Na3MgHP2O8 (P-1): calculated and measured properties

### Volume
| source | value | notes |
|---|---|---|
| experiment | 10.91 Å³/atom | 293 K, diffraction |
| HSE06 | 10.92 Å³/atom | calculated |
| r2SCAN | 10.79 Å³/atom | calculated |
| r2SCAN+rVV10 | 10.65 Å³/atom | calculated |